First-principles data

| Compound | Space group | System | Theory | Remark | Result | experimental value |
|---|---|---|---|---|---|---|
| Rb2TiSe3 | Cmcm, orthorhombic | - | r2SCAN+rVV10 | without LO-TO splitting | top zone-centre optical mode 363 1/cm | - |
| Cr2SeS2 | P-1 | - | r²SCAN | - | m_h* along the heaviest direction 3.21 m_0; splitting between the top two valence bands at the VBM 0.32 eV; closest approach in energy of the next band to the lowest conduction band in the vicinity of the CBM 0.02 eV; minimum VB1–VB2 splitting over states near the VBM 0.23 eV | - |
| Th3Al3Si | Imm2, orthorhombic | - | GGA-PBEsol | - | calculated density 7.99 g/cm^3; DOS(E_F) 0.67 per eV per atom | - |
| RbKLuF5 | C2/m, monoclinic | - | r2SCAN+rVV10 | without LO-TO splitting | top zone-centre optical mode 473 1/cm | - |
| LiH2PO4 | Cc | - | r²SCAN | - | formation energy from the elements -1.9 eV atom⁻¹ | LiH2PO4 (Pna21): formation enthalpy = -1586.6 kJ/mol (298 K) |
| BiInSe3 | R-3m | - | r2SCAN+rVV10 | - | calculated density 6.85 g/cm^3; energy relative to competing phases 16 meV atom⁻¹; cohesive energy 3.20 eV atom⁻¹ | - |
| bismuth niobate (BiNbO4) | C2/c, monoclinic | - | HSE | - | calculated minimum direct band gap 3.86 eV; calculated density 7.75 g/cm^3; energy relative to competing phases 29 meV atom⁻¹ | BiNbO4 (phase not stated): density = 7.297 g/cm³ (from XRD lattice parameters); BiNbO4 (P-1): optical gap = 3.36 eV (at an unstated temperature, by diffuse reflectance, on a polycrystal) |
| Au8PbSi | P-42m, tetragonal | compare: mixture | BEEF-vdW | relaxed again to a volume 8% larger than its try's | E_f (BEEF-vdW) 0.132 eV atom⁻¹; BEEF-vdW ensemble standard deviation of the formation energy 0.049 eV atom⁻¹; ensemble error estimate for the energy with respect to the mixture of competing phases 33 meV atom⁻¹; fraction of the ensemble in which it is lower in energy than the mixture of competing phases 0.0 % | - |
| Cs2RbBiF6 | Fm-3m, cubic | - | r²SCAN | without LO-TO splitting | top zone-centre optical mode 469 1/cm | - |
| AgNO3·H2O | P1 | - | r2SCAN+D4 | - | conduction-band density of states effective mass 2.01 m_0; closest approach in energy of the next band to the lowest conduction band in the vicinity of the CBM 0.56 eV; electron effective mass in the lightest direction 0.62 m_0; splitting between the lowest and next conduction bands at the conduction band minimum 0.60 eV; m*_DOS,h 4.74 m_0; minimum VB1–VB2 splitting over states near the VBM 0.02 eV | - |
| Li2Sr2As2Te | R-3m, rhombohedral | gap: own, wavelength: 589, thickness: 500 | GGA-PBE | - | calculated absorption onset relative to the band gap 0.69 eV; calculated Kane energy E_P of the lowest direct interband transition 0.56 eV; variation of the optical absorption onset with polarisation 0.11 eV; absorption coefficient at 589 nm 11.50 per μm; theoretical maximum solar cell efficiency for a film 500 nm thick 1.5 % | - |
| Ac2O2Te | I4/mmm, tetragonal | temperature: 300, bands: hse06, carriers: holes, doping: 19 | AMSET (r2SCAN's bands fitted to HSE06's, with spin-orbit coupling) | - | μ_p at room temperature from AMSET 21 cm²/(V s); hole mobility μ_h at room temperature along the second-highest-mobility axis (AMSET) 30 cm²/(V s); Fröhlich scattering fraction for holes in the impurity-free crystal at room temperature 96 %; hole POP scattering rate at room temperature (undoped crystal) 159.4 per ps; μ_h (p = 10¹⁹ cm⁻³, 300 K, AMSET) 37 cm²/(V s); electrical conductivity σ computed with AMSET for 10¹⁹ cm⁻³ hole doping at room temperature 59 S/cm | - |
| CsYHgSe3 | Cmcm | - | r2SCAN+rVV10 | - | calculated density 5.90 g/cm^3; energy relative to competing phases -11 meV atom⁻¹; cohesive energy 3.78 eV atom⁻¹ | density = 5.954 g/cm³ (orthorhombic, single crystal, 153 K, calculated from X-ray cell) |
| SrGeSeS | P21, monoclinic | - | HSE | - | calculated bandgap 1.9 eV | - |
| KNaO | F-43m | - | r²SCAN | - | average volume per atom 18 Å3/atom | - |
| LiNi2Al | Fm-3m | - | GGA-PBEsol | - | calculated density 5.67 g/cm^3; DOS(E_F) 0.66 per eV per atom | - |
| PbFCl-type barium hydride bromide | - | - | r²SCAN | - | highest Γ-point phonon frequency without LO–TO splitting 858 1/cm; frequency of the most intense IR-active mode 703 1/cm; fraction of the total IR intensity in the strongest line 68 %; IR intensity of the strongest mode 2384 km/mol per formula unit; volume-normalised total infrared band strength 45.68 km/mol per Å³ | - |
| CsLiRe2O8 | P-3m1 | - | r²SCAN | - | electronic dielectric permittivity ε_el (r2SCAN meta-GGA) 2.47 | - |
| KLaSiS4 | P21, monoclinic | - | HSE | - | calculated minimum direct band gap 3.70 eV | - |
| LuCo2B2 | I4/mmm, tetragonal | - | r²SCAN | - | intrinsic resistivity at 300 K 12 μΩ cm | - |
| LiCu2VSe4 | P-42m | - | r²SCAN | - | formation energy from the elements -0.8 eV atom⁻¹ | - |
| Y2Al | Pnma | - | r²SCAN | - | calculated density 4.24 g/cm^3; energy relative to competing phases -2 meV atom⁻¹; cohesive energy 4.28 eV atom⁻¹; DOS(E_F) 0.78 per eV per atom | density = 4.344 g/cm³ (X-ray density) |
| LiCaHg | P-6m2, hexagonal | - | r²SCAN | - | formation energy from the elements -0.4 eV atom⁻¹ | - |
| MgPtGe | F-43m, cubic | - | GGA-PBEsol | - | calculated density 8.85 g/cm^3; DOS(E_F) 0.45 per eV per atom | - |